DFT results

CPN3 in P212121 by r²SCAN+rVV10 → magnetic moment 0.00 μB per atom
Zn$_2$RuRe$_2$P$_3$ in Pm, No. 6 by r²SCAN+rVV10 → density 10.13 g/cm³, energy above competing phases 91 meV/atom, cohesive energy 4.90 eV/atom, states at Fermi level 0.25 per eV per atom
trizirconium tetranitride in Cmcm, No. 63, nonmagnetic calculation by DFT (r2SCAN) → volume 12.3 Å³ per atom; vs measured: Zr3N4 (I-43d): volume = 10.94 Å³/atom (diffraction)
AgV2O5 in Pnma by r²SCAN+U → formation energy -2.01 eV per atom
FeO2 in P42/mnm, double counting: fixed, bands: pbesol, kelvin: 600 by PBEsol+DMFT at 600 K with a fixed double counting, paramagnetic → paramagnet's gap by DMFT 0.0 eV, paramagnet's largest lasting local moment along one axis by DMFT 2.85 μB, largest instantaneous local moment along one axis by DMFT 3.13 μB
Tc$_2$HfO$_6$ in C2/m, No. 12 by hybrid DFT (HSE06) → calculated band gap 2.72 eV
Be$_2$Zn$_2$MgTe$_5$ in P$\bar{3}$m1, No. 164 by r²SCAN+rVV10 → formation energy -0.39 eV per atom
Co$_4$CaSrP$_4$ in P4/mmm, No. 123 by DFT (r2SCAN) (remark: the magnetic order is undecided) → magnetic moment 0.27 μB per atom
Sn$_5$ZnSr in Cc, No. 9 by DFT (r2SCAN) → calculated band gap 0.58 eV
Ni$_{17}$Fe$_3$Ge$_4$ in P$\bar{6}$2m, No. 189 by DFT (r2SCAN) → largest atomic moment 3.02 μB, magnetisation 0.68 T, size of the spin polarisation at Fermi level 52 %, lead of parallel spins over the best other order 12 meV per magnetic atom
La$_2$PNSe$_4$ in P2$_1$, No. 4 by r²SCAN+rVV10 → formation energy -1.53 eV per atom
Co2PtS3 in P-3m1 by r²SCAN+rVV10 → calculated band gap 0.00 eV